With PBE0, we obtain for beta-pyrochlore O₆Os₂Rb a net magnetization of 0.01 μB/atom.
With PBE+D3, we obtain for CsGdCdSe3 (Cmcm) a ΔEf of -1.38 eV per atom.
Experiment gives CdS4Tm2 (Fd-3m) a band gap of 2.4 eV (spinel). Calculations on CdS₄Tm₂ thiospinel (at the r2SCAN geometry) with G0W0 and the Wannier-Mott model, for the lowest exciton, which may be dark or indirect (remark: with the binding by the Wannier–Mott model; 4f levels left out) yield a calculated optical band gap of 2.72 eV.
Calculations on AlNiY (P6̄2m) with r2SCAN yield a cohesive energy (Ec) of 4.71 eV per atom.
Calculations on Fe₂GaMn (Fm3̄m) with OFR2 (remark: in its own antiferromagnetic order) yield a net magnetization of 0.00 μB/atom.
With MS2, we obtain for AsK₃S₁₁Ta₂ (Cc) a length of lattice vector a of 14.371 Å, a b-axis length of 12.756 Å, a c lattice constant of 9.611 Å and a lattice angle β of 99.38 °.
Calculations on rock-salt CaTe (Fm-3m) with vdW-DF2 yield an isotropic modulus of rigidity of 23.5 GPa, a polycrystalline elastic modulus E of 57.6 GPa, an isotropic Poisson's ratio of 0.227, a single-crystal elastic constant C11 of 76.3 GPa, a single-crystal elastic constant C12 of 14.7 GPa and a single-crystal elastic constant C13 of 14.7 GPa.
Calculations on chalcopyrite copper aluminum ditelluride with revPBE yield a ΔEf of -0.35 eV per atom.
Calculations on Ta4AlC3 (P63/mmc) with revPBE+D3 yield a single-crystal elastic constant C33 of 454 GPa, a single-crystal elastic constant C44 of 162 GPa and a single-crystal elastic constant C66 of 177 GPa.
Experimentally, CGeTi2 (P63/mmc) has a Debye temperature of 625 K (211 MAX phase, calorimetric). With revPBE+D3, we obtain for MAX-phase CGeTi₂ a vL of 7.66 km/s, a transverse acoustic velocity of 4.63 km/s and a Debye temperature of 652 K.
With r2SCAN, we obtain for ZnTa₂O₆ (zinc tantalate) (P4₂/mnm) a high-frequency dielectric constant ε∞ of 5.07.
Calculations on CaI₂ (calcium iodide) (P3̄m1) with r2SCAN yield an average volume per atom of 42.7 Å³ per atom.
Experiment gives YF3 (Pnma) a = 6.353, b = 6.85, c = 4.393 Å (diffraction, on the paper's own axes). Calculations on orthorhombic YF3 (Pnma) with r2SCAN yield a length of lattice vector a of 6.373 Å, a b-axis length of 6.860 Å and a c lattice constant of 4.377 Å.
Measurements on NiAl (Pm-3m) find a shear modulus of 71.5 GPa (B2, 298 K), a Young's modulus of 188 GPa (polycrystal, 298 K), a Poisson's ratio of 0.313 (298 K), a C11 of 211.5 GPa (single crystal) and a C12 of 143 GPa (B2, single crystal, 298 K). Calculations on B2 NiAl (Pm-3m) with optB88-vdW yield an isotropic modulus of rigidity of 68.8 GPa, a polycrystalline elastic modulus E of 181 GPa, an isotropic Poisson's ratio of 0.313, a single-crystal elastic constant C11 of 206 GPa, a single-crystal elastic constant C12 of 138 GPa and a single-crystal elastic constant C13 of 138 GPa.
Calculations on spinel zinc thiochromite (Fd3̄m) with AM05 yield a single-crystal elastic constant C33 of 139 GPa, a single-crystal elastic constant C44 of 42.3 GPa and a single-crystal elastic constant C66 of 42.3 GPa.
In the lab, NiP2 (C2/c) shows a formation enthalpy of -0.447 eV/atom (298 K). Calculations on monoclinic NiP2 (C2/c) with r2SCAN+rVV10 yield a ΔEf of -0.42 eV per atom.